PBEsol gives ScIn$_2$AlO$_6$ (No. 146) a mean atomic volume of 11 Å³ per atom. LDA predicts that alpha-tin(II) oxide (No. 129) has a mean atomic volume of 16 Å³ per atom. Experiment gives it a volume of 17.46 Å³/atom (diffraction). PET-OMat-S (machine-learned potential) gives Ga$_5$C$_3$N (No. 186) a mean atomic volume of 13 Å³ per atom. PBEsol predicts that RbTe2Se6 (R-3m) has a mean atomic volume of 34 Å³ per atom. LDA gives Pb$_3$ZrHf$_2$O$_9$ (No. 123) a mean atomic volume of 14 Å³ per atom. SevenNet-l3i5+D3(BJ) (machine-learned potential) gives lead zirconate titanate 50/50 (Pb$_2$ZrTiO$_6$) (No. 25) ((001) plane strained biaxially by -0.8%) a mean atomic volume of 14 Å³ per atom. EAM (force field) predicts that Fe$_6$PtNi (No. 123) (+1.5% axial strain in the [110] direction) (remark: doubtful: it relaxed to a cell whose proportions differ from the given one's by over 8%) has a mean atomic volume of 12 Å³ per atom. PBEsol gives ScNbCo2Sn2 (R3m) a mean atomic volume of 18 Å³ per atom. PBEsol gives GdScFe4 (F-43m) (at 3 GPa) (remark: not the ground state) a mean atomic volume of 14 Å³ per atom. PBE+D3(BJ) gives monoclinic ordered Mg0.5Cd0.5Cl2 (P2/m, No. 10) a mean atomic volume of 24 Å³ per atom. vdW-DF-cx gives D022 tantalum trialuminide (No. 139) a mean atomic volume of 16 Å³ per atom. As measured, TaAl3 (I4/mmm) has a volume of 15.75 Å³/atom (293 K, diffraction). rigid-ion Morse (force field) gives strontium tin oxide (SrSnO$_3$) (No. 127) a mean atomic volume of 13 Å³ per atom. Measurements on SrSnO3 (Pnma) find a volume of 13.13 Å³/atom (diffraction). PET-OMat-S (machine-learned potential) gives PbPtAs$_2$ (No. 160) (under 4 GPa) a mean atomic volume of 26 Å³ per atom. r²SCAN gives Nb$_6$PtAu (No. 200) ((001) plane strained biaxially by -0.8%) a mean atomic volume of 17 Å³ per atom. MACE-MPA-0 (machine-learned potential) predicts that CdZnSn$_2$Sb$_4$ (No. 82) (-1% axial strain in the [100] direction) has a mean atomic volume of 34 Å³ per atom. r²SCAN predicts that ZrWSi$_2$ (No. 47) (under 3 GPa) has a mean atomic volume of 16 Å³ per atom.